formula, space group, case, method, remark, result, measured
BaSnO2S, P4/mmm, at 3 GPa, DFT (PBEsol), -, cell parameter a 4.204 angstrom; length of lattice vector c 4.904 angstrom; ρ 6.133 g/cc; mean distance to the closest neighbouring atom 2.346 angstrom; shortest Sn–neighbor distance in the first coordination shell 2.102 angstrom; longest Sn–neighbour distance in the first coordination sphere 2.102 angstrom, -
Al2 Cu2 Ti3, I4mm, "(001) biaxial strain, ε = -4.5%", DFT (r2SCAN), -, cell parameter a 2.736 angstrom; length of lattice vector c 26.60 angstrom; ρ 5.413 g/cc; mean distance to the closest neighbouring atom 2.613 angstrom; shortest Ti–neighbor distance in the first coordination shell 2.706 angstrom; longest Ti–neighbour distance in the first coordination sphere 2.874 angstrom, -
ordered Hf0.5Ti0.5NbO4, Cmm2, "(010) biaxial strain, ε = +1.5%", MACE-MPA-0 (machine-learned potential), -, V/N 12.3 Å³/atom, -
Br1 P1 Zn2, P-6m2, -, SevenNet-0 (machine-learned potential), -, G_VRH 16.75 GPa; modulus of elasticity (Hill average) 45.54 GPa; elastic stiffness coefficient c11 71.20 GPa; elastic stiffness coefficient c12 54.76 GPa; elastic stiffness coefficient c13 33.95 GPa; elastic stiffness coefficient c33 99.05 GPa, -
ordered Ge0.5Si0.5O2, Fmmm, P = 4 GPa, DFT (LDA), doubtful, harmonic average of the effective mass of holes over crystal directions 1.682 m₀, -
N8 Si5 Ti1, I-4, P = 9 GPa, DFT (LDA), doubtful, harmonic average of the effective mass of holes over crystal directions 1.551 m₀, -
Nb1 Si4 Ti1 Zr2, Pm, -, SevenNet-0 (machine-learned potential), -, bulk modulus B 150 GPa, -
Ga2AlN3, P3m1, at 8 GPa, DFT (PBEsol), -, volumetric change -3.745 %, -
Cs2AgBiBr6 (CABB), I4/mmm, -, DFT (PBE), -, calculated band gap Eg 1.34 eV, "Cs2AgBiBr6 (elpasolite (double perovskite), Fm-3m): band gap = 2.19 eV (powder, indirect)"
LaLuO3 (lanthanum lutetium oxide), P3m1, -, revTPSS, doubtful: it includes the strain energy of another functional's geometry, formation enthalpy -3.46 eV/atom, -
CoAgAl2, P4/mmm, "+2% uniaxial strain along [001], other dimensions held", DFT (r2SCAN), without LO-TO splitting, highest optical phonon frequency at Γ 350 cm^-1, -
ordered Mg0.5Zn0.5O, P-4m2, "(001) biaxial strain, ε = +2.4%", HSE06@PBE, -, calculated lowest direct band-gap energy E_dir 3.544 eV, "Mg0.5Zn0.5O (alloy, P63mc): band gap = 4.5 eV (film)"